Calculated properties

We ran PBE+U on Hg2CrOF5 (P31) and found that its calculated gap between occupied and unoccupied bands at the sampled k-points (may overestimate the band gap, reported as 0 below 0.1 eV) is 1.28 eV.
When NaI (Fm-3m) (-1.2% biaxial strain in the (001) plane) is calculated with GW (G0W0 from LDA), the calculated minimum direct band gap is 5.705 eV. When unstrained NaI (Fm-3m) is measured, the band gap is 5.89 eV.
When GeGa2Te4 (R-3m) is calculated with r2SCAN+rVV10, the density of states within about 0.2 eV of the Fermi energy is 0.409 states/eV per atom.
We ran PBE+U on spinel MnFe2O4 (Fd-3m) and found that its heat of formation is -1.84 eV per atom. In experiments on it, the formation enthalpy is -293.5 kcal/mol (spinel, 298 K, galvanic cell EMF).
When CdZnGeO4 (Imma) is calculated with MACE-MPA-0 (machine-learned potential), the isotropic shear modulus μ (Hill approximation) is 54.66 GPa and the Young's modulus E in the Hill approximation is 144.3 GPa.
When 1T-HfS2 (+3% isotropic strain within the (0001) plane) is calculated with PBE+D3(BJ), the hole effective mass (harmonic mean over directions) is 0.677 m_0, the strain energy per atom is 17.96 meV/atom and the mean in-plane stress σ_∥ (positive = tensile) is 4.554 GPa.
We ran PBE on SrAgAs (P63/mmc) (+2.4% uniaxial strain parallel to [1-100]) (remark: doubtful: differences from other cells or methods may come from unequal k-meshes, smearings or other settings) and found that its minimum optical phonon frequency ω_min at the Γ point (imaginary modes negative) is 46.74 1/cm.
When HfNb4N5 (Immm) (at 4 gigapascals) is calculated with r2SCAN+rVV10, the density of states within about 0.2 eV of the Fermi energy is 0.342 states/eV per atom.
When PbSe (F-43m) is calculated with GFN1-xTB (tight binding), the mean atomic volume is 36.7 Å³/atom. When PbSe (Fm-3m) is measured, the volume is 28.45 Å³/atom (120 K, diffraction).
We ran PBE on Li2SnF6 (P-31m) (uniaxial ε_[11-20] = +1%, ε_⊥ = 0) and found that its strain energy per atom is 0.287 meV/atom and its σ (uniaxial, tension positive) is 0.877 GPa.
When HfZrNi6 (P-6m2) is calculated with LDA (VWN), the density of states within about 0.2 eV of the Fermi energy is 0.255 states/eV per atom.
We ran SevenNet-l3i5 (machine-learned potential) on rock-salt ZnO (Fm-3m) and found that its bulk elastic modulus is 172 GPa. In experiments on it, the bulk modulus is 202.5 GPa (powder, 300 K, high-pressure X-ray diffraction).